First-principles data

## stannite Cu2HgSnSe4 (I-42m)
DFT-HSE06 results
average volume per atom: 24.9 A^3/atom
experiment: volume 24.25 Å³/atom (diffraction)

## HfMo$_{31}$S$_{64}$ (P$\bar{6}$m2, hexagonal)
r2SCAN+rVV10 results
average volume per atom: 18.1 A^3/atom

## Co$_2$N (Pnnm, orthorhombic), treated as non-magnetic
DFT-r2SCAN results
average volume per atom: 8.9 A^3/atom
experiment: Co2N (Pnnm): volume 9.52 Å³/atom (diffraction)

## Ge5Te6 (R-3m)
DFT-r2SCAN results
average volume per atom: 27.8 A^3/atom

## Ca$_6$TiO$_8$ (Fm$\bar{3}$m, cubic)
r2SCAN+U results
average volume per atom: 13.9 A^3/atom

## SrPd$_3$Bi$_2$ (C2/m, monoclinic)
DFT-r2SCAN results
average volume per atom: 23.3 A^3/atom

## pyrite-type ZnSe$_2$
DFT-PBEsol results
average volume per atom: 20.2 A^3/atom

## Ca$_2$ZnN$_2$ (I4/mmm, tetragonal)
HSEsol results
average volume per atom: 15.6 A^3/atom
experiment: volume 16.26 Å³/atom (diffraction)